Computed values

formula & symmetry & case & method & remark & computed bandgap energy [eV] & measured \\
\hline
Ga2NP & Pmc21 & at the lattice parameters of Al2NP & HLE17 & - & 0.84 & - \\
LaPO3 & R3m & - & AM05 & - & 3.22 & - \\
ZnGa2SiN4 & I-42m & at the lattice parameters of ZnIn2SiN4 & r2SCAN & - & 1.75 & - \\
YCd2BiO6 & R3 & - & r2SCAN & - & 1.62 & - \\
Y3Sc2GaN6 & P4/mmm & - & HSE12 & - & 1.52 & - \\
SrCaCdS3 & C2/c & - & HSE06 & - & 3.27 & - \\
SnPtS2Se2 & P-3m1 & - & HISS & - & 1.04 & - \\
ordered Fe3Sn0.5Ge0.5 & P4/mmm & - & HSE06 & - & 0.00 & - \\
MnRh & Pm-3m & (110) plane strained biaxially by +0.8% & PBEsol+DMFT & - & 0.00 & - \\
ordered Ga0.875Al0.125 & P-6m2 & - & MS0 & - & 0.00 & - \\
zinc-blende InSb & - & (111) plane strained biaxially by +3% & vdW-DF3-opt1 & - & 0.00 & unstrained InSb (F-43m): band gap 0.17 eV (298 K) \\
ordered In0.5Ga0.5N & R3m & - & PBEsol+D3(BJ) & - & 0.24 & In0.5Ga0.5N (alloy, wurtzite, P63mc): band gap 1.75 eV (film, 295 K, optical absorption) \\
Ni2P & Fm-3m & - & LDA (VWN) & - & 0.00 & Ni2P (P-62m): band gap 0 eV (metallic, no gap) \\
ordered LuZnAl2Si0.5Ge0.5 & Amm2 & at the lattice parameters of La2Zn2Al4SiGe & PBEsol & - & 0.00 & - \\
AgTaWMo & Pm & - & PBEsol+DMFT & - & 0.00 & - \\
PtGaAgZn & P4mm & - & r2SCAN & - & 0.00 & - \\
V4Cr & I4/m & - & HSE06 & - & 0.00 & - \\
VW2 & I4/mmm & - & HISS & - & 0.00 & - \\
TiZn2Si & P4/mmm & (001) plane strained biaxially by +1% & HSEsol & - & 0.00 & - \\
ordered Si0.5Ge0.125Sn0.375 & Cm & uniaxial strain ∥ [100]: -3%, transverse dimensions constant & HSE06 & doubtful: the step to a band edge, which was taken from another method's bands, may not hold here & 0.31 & - \\
ordered La3As1.5P0.5 & Cm & - & HSE06 & - & 0.00 & - \\
LaAu2Zn2B & P4/mmm & - & AM05 & - & 0.00 & - \\
WRh2Al & I4/mmm & - & optPBE-vdW & - & 0.00 & - \\
CsRbLiSb & P21/m & - & B3LYP & - & 1.90 & - \\
CsRbPdF4 & Pmmm & - & WC & - & 1.73 & - \\
YNiNS & R-3m & - & r2SCAN+D3(BJ) & - & 0.00 & - \\
ordered Cd0.4Hg0.6S0.6Se0.4 & Imm2 & (001) plane strained biaxially by -2.4% & HSE12s & - & 0.78 & - \\
Y6P3TeS2 & C2/m & - & HSE06 & - & 0.00 & - \\
stibnite-type Bi2S3 & - & uniaxial strain ∥ [001]: -2.4%, transverse dimensions constant & LDA & - & 1.01 & unstrained Bi2S3 (Pnma): band gap 1.3 eV (298 K) \\
Al7NAs6 & R3 & - & HISS & - & 2.25 & - \\
Zr3C2As & P63/mmc & - & HSE06 & - & 0.00 & - \\
LiNbO3-type ZnSnO3 & - & uniaxial strain ∥ [0001]: +2.25%, transverse dimensions constant & HSE06 & - & 2.93 & unstrained ZnSnO3 (R3c): band gap 3.4 eV \\